Calculated properties

[PBEsol] γ′-TiCo3: lattice constant a = 3.522 Å, density = 8.542 g/cm³, mean distance to the nearest neighbour = 2.490 Å; vs observed: a = 3.614 Å (cubic)
[r2SCAN] Hf2ZrNbO8 (No. 115), under uniaxial strain of +1.5% in the [110] direction: lattice constant a = 3.587 Å, lattice constant c = 10.28 Å, density = 8.400 g/cm³, mean distance to the nearest neighbour = 2.057 Å, shortest distance from Zr to its first shell of neighbours = 2.071 Å, longest distance from Zr to its first shell of neighbours = 2.071 Å
[PBEsol] MoPt2Si3 (Pmc21), +2% biaxial strain in the (001) plane: lattice constant a = 3.558 Å, lattice constant b = 9.328 Å, lattice constant c = 5.400 Å, density = 10.57 g/cm³, mean distance to the nearest neighbour = 2.448 Å, shortest distance from Mo to its first shell of neighbours = 2.546 Å; vs observed: MoPt2Si3 (Pmc21): a = 3.484, b = 9.151, c = 5.482 Å (293 K, diffraction, on the paper's own axes)
[PBE] TaNbSe3 (No. 11), at 4 GPa: lattice constant a = 6.519 Å, lattice constant b = 3.379 Å, lattice constant c = 9.120 Å, density = 8.686 g/cm³, mean distance to the nearest neighbour = 2.568 Å, shortest distance from Se to its first shell of neighbours = 2.522 Å
[r2SCAN] CaCu2O4 (No. 88), biaxial ε∥ = -3%, (001) plane: lattice constant a = 5.546 Å, lattice constant c = 9.573 Å, density = 5.215 g/cm³, mean distance to the nearest neighbour = 1.906 Å, shortest distance from Ca to its first shell of neighbours = 2.391 Å, longest distance from Ca to its first shell of neighbours = 2.407 Å
[PBE] Nb2AsP (No. 7): lattice constant a = 4.821 Å, lattice constant b = 4.821 Å, lattice constant c = 6.270 Å, density = 7.199 g/cm³, mean distance to the nearest neighbour = 2.567 Å, β of the conventional cell = 112.6 °
[PBE] CuBiPCl (R3m), at 1 GPa: lattice constant a = 3.841 Å, lattice constant c = 24.52 Å, density = 5.391 g/cm³, mean distance to the nearest neighbour = 2.361 Å, mean distance from the P site to its first shell of neighbours = 2.190 Å
[PBE] Zr2CrSi6 (No. 21), biaxial ε∥ = -3.6%, (100) plane: lattice constant a = 4.889 Å, lattice constant b = 8.228 Å, lattice constant c = 6.422 Å, density = 5.180 g/cm³, mean distance to the nearest neighbour = 2.488 Å, shortest distance from Zr to its first shell of neighbours = 2.576 Å
[PBE] Mn6InGaC2 (No. 123): lattice constant a = 3.861 Å, lattice constant c = 7.860 Å, density = 7.627 g/cm³, mean distance to the nearest neighbour = 2.092 Å, shortest distance from Mn to its first shell of neighbours = 1.935 Å, longest distance from Mn to its first shell of neighbours = 1.987 Å
[PBEsol] KTaO3 (Pm-3m), +2.4% biaxial strain in the (111) plane: lattice constant a = 4.031 Å, density = 6.804 g/cm³, mean distance to the nearest neighbour = 2.174 Å, shortest distance from K to its first shell of neighbours = 2.810 Å, longest distance from K to its first shell of neighbours = 2.890 Å, strain normal to the (111) plane = -1.871 %; vs observed: unstrained KTaO3 (cubic perovskite, Pm-3m): a = 3.989 Å, density = 7.022 g/cm³ (calculated from crystal structure)
[PBE] c-ZrO2: lattice constant a = 5.117 Å, density = 6.110 g/cm³, mean distance to the nearest neighbour = 2.216 Å; vs observed: a = 5.07 Å (fluorite), density = 5.9 g/cm³ (cubic, stabilised with CaO)
[r2SCAN] Ti6CN5 (No. 12), biaxial ε∥ = +2%, (100) plane: lattice constant a = 5.172 Å, lattice constant b = 9.206 Å, lattice constant c = 5.317 Å, density = 5.158 g/cm³, mean distance to the nearest neighbour = 2.120 Å, shortest distance from N to its first shell of neighbours = 2.134 Å
[LDA] HfOF2 (No. 123), at 3 GPa: lattice constant a = 4.047 Å, lattice constant c = 3.895 Å, density = 6.053 g/cm³, mean distance to the nearest neighbour = 1.985 Å, mean distance from the Hf site to its 6 nearest neighbours = 1.998 Å
[PBEsol] NbWGe2Si2 (No. 8): lattice constant a = 8.788 Å, lattice constant b = 3.282 Å, lattice constant c = 6.566 Å, density = 9.035 g/cm³, mean distance to the nearest neighbour = 2.662 Å, β of the conventional cell = 111.8 °
[rev-vdW-DF2] WOSe (No. 187), under uniaxial strain of -4.5% in the [0001] direction: lattice constant a = 3.041 Å, lattice constant c = 11.32 Å, density = 10.21 g/cm³, mean distance to the nearest neighbour = 2.312 Å, shortest distance from W to its first shell of neighbours = 2.120 Å, longest distance from W to its first shell of neighbours = 2.504 Å
[PBEsol] SnWO5 (No. 107), at 5 GPa: lattice constant a = 5.278 Å, lattice constant c = 8.986 Å, density = 5.075 g/cm³, mean distance to the nearest neighbour = 1.843 Å, shortest distance from Sn to its first shell of neighbours = 1.959 Å, longest distance from Sn to its first shell of neighbours = 1.971 Å